Simulation summary

tetragonal CuFeS2 in I-4, uniaxial strain ∥ [001]: +4.5%, transverse dimensions constant / PBEsol / average nearest-neighbour interatomic distance: 2.241 Å / shortest S nearest-neighbour distance: 2.225 Å / first-shell S bond distance (max.): 2.288 Å
rhombohedral Co3W in R-3m / PBEsol / atomic volume: 11.1 Å³/atom [measured: Co3W (P63/mmc): volume 11.69 Å³/atom (diffraction)]